Calculated properties

formula; space group; system; theory; remark; result; observed
BeHg3S4; P-43m; -; r2SCAN; -; "lowest zone-center optical phonon frequency (negative if imaginary) 24.67 1/cm; mean phonon thermal conductivity κ_ph at a temperature of 300 K 1.002 W m-1 K-1; directionally averaged lattice thermal conductivity at 300 K without isotope scattering 1.003 W m-1 K-1"; -
RaBe2AsP; Cmcm; -; PET-MAD-S 1.6 (machine-learned potential); -; "modulus of rigidity (Hill average) 36.98 GPa; Hill-averaged Young's modulus 90.75 GPa; maximum zone-centre vibrational frequency of the computational cell 543.6 1/cm; E_mix (ref. RaBe2P2 and RaBe2As2, both I4/mmm) -4.554 meV/atom; Hill-averaged Poisson ratio 0.227; v_L (polycrystal) 4.258 km/s"; -
NaBVO4; I-4; -; r2SCAN; -; "cell length a 4.812 Å; c 7.340 Å; ρ_calc 2.906 g/cc; mean nearest-neighbour (NN) spacing 1.640 Å"; -
Al2Se2ClBr; Cm; on the lattice of Al2Te2ClBr; HSE06+D3; -; computed min. direct gap 3.938 eV; -
Rb2SICl3Br2; Fmm2; -; PBEsol+D3(BJ); -; computed VBM–CBM gap 1.2 eV; -
Sc2YAl2N5; R-3m; -; r2SCAN; doubtful: the k-mesh, or the interpolation on it, may be too coarse; "mean phonon thermal conductivity κ_ph at a temperature of 300 K 8.219 W m-1 K-1; phonon thermal conductivity along the c-axis at 300 K 6.636 W m-1 K-1; directionally averaged lattice thermal conductivity at 300 K without isotope scattering 8.221 W m-1 K-1"; -
TiAlSe; P4/nmm; -; r2SCAN; -; compression modulus 101 GPa; -
Mg2PbI6; C2/m; -; r2SCAN+rVV10; without LO-TO splitting; maximum zone-center phonon frequency (no LO-TO splitting) 234 1/cm; -
Pt2PdZn4; I4/mmm; -; r2SCAN; -; formation energy from the elements -0.5 eV/atom; -
RbKCaH4; I4mm; +1.8% shear strain between [001] and [100]; r2SCAN; -; computed VBM–CBM gap 3.8 eV; -
MgGa2Ge; P4/mmm; -; PBEsol; -; "cell length a 4.124 Å; c 4.234 Å; ρ_calc 5.450 g/cc; mean nearest-neighbour (NN) spacing 2.916 Å"; -
chalcopyrite CuGaTe2; I-42d; -; r2SCAN; -; "second-order elastic constant C44 37.52 GPa; maximum zone-centre vibrational frequency of the computational cell 204.5 1/cm; Hill-averaged Poisson ratio 0.280; v_L (polycrystal) 3.943 km/s; polycrystalline transverse sound velocity 2.179 km/s; elastic Debye temperature θ_D 239.9 K"; longitudinal speed of sound 3.985 km/s (polycrystal, ultrasonic pulse-echo), transverse speed of sound 2.072 km/s, Debye temperature 183 K (chalcopyrite)
InGaZnO4 (IGZO); R3m; -1% biaxial strain in the (0001) plane; r2SCAN0; -; computed min. direct gap 4.029 eV; unstrained InGaZnO4 (R-3m): band gap 3.27 eV (powder, optical gap)
BaAg2SiTeS2Se; Cm; -; r2SCAN+D3(BJ); doubtful: it includes the strain energy of another functional's geometry; formation energy from the elements -0.9 eV/atom; -
BeZn3SeTe3; Amm2; -; PET-MAD-S 1.6 (machine-learned potential); -; compression modulus 52 GPa; -
Ba2RuRhGe2; P-4m2; +1% uniaxial strain along [100]; LDA; -; "density of states within about 0.2 eV of the Fermi energy 0.599 states/eV per atom; strain-induced change in total energy 0.754 meV/atom; uniaxial stress (tension positive) 1.064 GPa"; -
Mg4PdTl; I422; -; PET-OMat-S (machine-learned potential); -; compression modulus 53 GPa; -
RhIrNi2Al4; Pmm2; -; PBEsol; -; mean atomic volume 13 Å3/atom; -
Cu3AsS4; P-43m; -2% uniaxial strain along [110]; r2SCAN; -; mean atomic volume 18 Å3/atom; unstrained Cu3AsS4 (Pmn21): volume 18.46 Å³/atom (diffraction)
CsAuS3; C2/c; -; PET-OMat-S (machine-learned potential); without LO-TO splitting; maximum zone-center phonon frequency (no LO-TO splitting) 429 1/cm; -
B4AlSb3As2; Imm2; +2.25% uniaxial strain along [001]; HSE06; -; "density of states within about 0.2 eV of the Fermi energy 0.028 states/eV per atom; strain-induced change in total energy 4.022 meV/atom; uniaxial stress (tension positive) 3.349 GPa"; -
Ti2C; P-3m1; -; PBEsol; -; formation energy from the elements -0.7 eV/atom; -
ZrSnO4; Cmmm; at 4 GPa; rSCAN; -; mean atomic volume 12 Å3/atom; -
MgGa4As4Se; R3m; on the lattice of MgAl4As4Se; HSE06; -; "mean nearest-neighbour (NN) spacing 2.469 Å; average of the 4 shortest interatomic distances from the Ga site 2.465 Å"; -
Tl6MoO12; R-3; -; PBEsol; -; electron band mass 0.17 m_e; -
SrCu2O4; Pmna; on the lattice of CaCu2O4; DD-r2SCANH; -; computed VBM–CBM gap 2.6 eV; -
CaCuTeF; P4/nmm; -; SCAN+rVV10; -; formation energy from the elements -2.1 eV/atom; -
CoTeI; Pmmn; -; vdW-DF2; -; density of states within about 0.2 eV of the Fermi energy 0.583 states/eV per atom; -
TaMo4; I4/m; +3.6% biaxial strain in the (001) plane; HSEsol; -; computed VBM–CBM gap 0.0 eV; -
NaBi2TaO6; R3; -; PBEsol; -; "second-order elastic constant C33 82.46 GPa; second-order elastic constant C44 33.05 GPa; Hill-averaged Poisson ratio 0.322; v_L (polycrystal) 3.642 km/s; polycrystalline transverse sound velocity 1.867 km/s; elastic Debye temperature θ_D 256.8 K"; -
BaTiN2; I-42d; -; r2SCAN+SOC; -; formation energy from the elements -1.5 eV/atom; -
Cu3TaS3Te; R3m; +2.25% shear strain between [0001] and [1-100]; HSE06; -; "computed min. direct gap 3.065 eV; strain-induced change in total energy 1.046 meV/atom; shear component of the stress tensor 0.649 GPa"; -